PbCuCmSe$_{3}$ (Cmcm, orthorhombic) | r2SCAN+rVV10 | mean atomic volume 25 Å³/atom
hexagonal zinc telluride (P6$_{3}$mc, hexagonal) | DFT-HSE06 | computed minimum direct energy gap 2.35 eV | bandgap calculated with spin–orbit coupling (SOC) 2.03 eV | computed direct gap E$_{g}$,dir with spin-orbit coupling included 2.03 eV [experimental value: ZnTe (P63mc): band gap = 2.3 eV (nanostructure, micro-photoluminescence of single nanowires at room temperature)]
La$_{8}$CoRuRh$_{2}$ (P2/m, monoclinic) | DFT-r2SCAN | formation energy from the elements -0.4 eV per atom
Na$_{2}$YPaTe$_{4}$ (P2/m, monoclinic) | r2SCAN+rVV10 | average Na Bader charge 0.85 e | average Y Bader charge 1.82 e | average Pa Bader charge 1.76 e | average Te Bader charge -1.32 e
Sr$_{2}$CaAu$_{4}$Sn$_{3}$ (P-4m2, tetragonal) | DFT-r2SCAN | wavelength of the reflectance dip 690 nm | reflectivity at the dip wavelength 50 %
InOF (Fddd) | DFT-r2SCAN | stiffness matrix element C$_{11}$ 216 GPa | stiffness matrix element C$_{12}$ 130 GPa | stiffness matrix element C$_{13}$ 97.4 GPa | stiffness matrix element C$_{22}$ 247 GPa | stiffness matrix element C$_{23}$ 126 GPa | stiffness matrix element C$_{33}$ 272 GPa
ScPdAuSn (F-43m, cubic) | DFT-r2SCAN | Sc 3d orbital occupancy per atom 1.9 | Sc 3d-band center vs. E$_{F}$ (occupied states) -2.57 eV | Pd 4d orbital occupancy per atom 9.4 | Pd 4d-band center vs. E$_{F}$ (occupied states) -3.19 eV | Au 5d orbital occupancy per atom 9.6 | Au 5d-band center vs. E$_{F}$ (occupied states) -5.43 eV
Y$_{2}$RhAs$_{2}$ (P6$_{3}$/mmc, hexagonal) | DFT-r2SCAN | lightness (L*) 64 | colour parameter a* 4 | b* coordinate in CIELAB colour space -2 | C* 5
V$_{2}$CTe$_{2}$ (P-3m1, trigonal) | r2SCAN+rVV10 | average V Bader charge 1.32 e | average C Bader charge -1.79 e | average Te Bader charge -0.43 e
Ba2MgAg3Bi4 (P-4m2) | r2SCAN+rVV10 | abs. cross section per particle volume (small sphere in water, 400–700 nm) 12 μm²/μm³ | abs. cross section per particle volume (small sphere in water, 700–1350 nm) 8.1 μm²/μm³
SrV$_{3}$(BO$_{3}$)$_{4}$ (P1, triclinic) | r2SCAN+U | saturation magnetization 0.29 T
FeWO4Cl (P4/nmm) | r2SCAN+U+rVV10 | m$_{e}$* in the ab plane 7.1 m₀ | effective electron mass in the c direction 32 m₀
C$_{12}$H$_{33}$F$_{12}$N$_{6}$NaO$_{12}$Si$_{2}$ (P-1, triclinic) | r2SCAN+rVV10 | elastic shear modulus 11.4 GPa | Young's modulus E 30.2 GPa | Poisson's ratio (μ) 0.33 | mass density 1.97 g/cc | bulk modulus B 27.2 GPa | universal anisotropy index (5G_V/G$_{R}$ + K$_{V}$/K$_{R}$ − 6) 1.3
HfNiB3 (Cmcm) | DFT-r2SCAN | magnitude of the spin contribution to the nickel magnetic moment in the presence of SOC 0.29 Bohr magnetons
Tl$_{2}$CeSmS$_{4}$ (P2/m, monoclinic) | r2SCAN+rVV10 | site-projected moment m(Ce), neglecting Sm-4f moments 0.99 Bohr magnetons
Tl$_{2}$Hg$_{3}$Te$_{4}$ (C2/c, monoclinic) | r2SCAN+rVV10 | average Tl Bader charge 0.46 e | average Hg Bader charge 0.12 e | average Te Bader charge -0.32 e
Rh$_{3}$IrZn$_{2}$ (P4/mmm, tetragonal) | DFT-r2SCAN | K$_{0}$ 224 GPa
Tb$_{4}$OsBr$_{4}$ (C2/c, monoclinic) | r2SCAN+rVV10 | formation energy from the elements -1.5 eV per atom
Cu$_{2}$CrTi$_{3}$(PO$_{4}$)$_{6}$ (P1, triclinic) | r2SCAN+U | computed band gap 0.0 eV
C$_{16}$H$_{12}$FeN$_{8}$ (C2/c, monoclinic), 57Fe Mössbauer resonance | r2SCAN+rVV10 | Fe Mössbauer isomer shift with respect to α-iron 0.38 mm/s | quadrupolar splitting for Fe -0.37 mm/s | EFG V$_{zz}$ (Fe) -2.18 ×10²¹ V/m² | electric field gradient asymmetry η at the iron nucleus 0.31
VCu2Zn3 (P4/mmm) | DFT-r2SCAN | d ln M/d ln V 1.74 | bulk modulus B 128 GPa
C$_{5}$H$_{5}$AgO$_{4}$ (C2/c, monoclinic) | r2SCAN+rVV10 | stiffness matrix element C$_{11}$ 21.9 GPa | stiffness matrix element C$_{12}$ 8.1 GPa | stiffness matrix element C$_{13}$ 9.8 GPa | stiffness matrix element C$_{22}$ 33.5 GPa | stiffness matrix element C$_{23}$ 6.0 GPa | stiffness matrix element C$_{33}$ 18.5 GPa
SrZr$_{2}$F$_{10}$ (C2/c, monoclinic) | r2SCAN + spin-orbit coupling | SOC-induced valence-band spin splitting 0.00 meV | k-linear spin-splitting coefficient of the valence band 0.00 eV Å | conduction-electron spin splitting 0.00 meV | conduction band spin splitting parameter α$_{c}$ 0.00 eV Å
Li2Ba2RuO6 (C2/m) | DFT-HSE06 | computed minimum direct energy gap 1.13 eV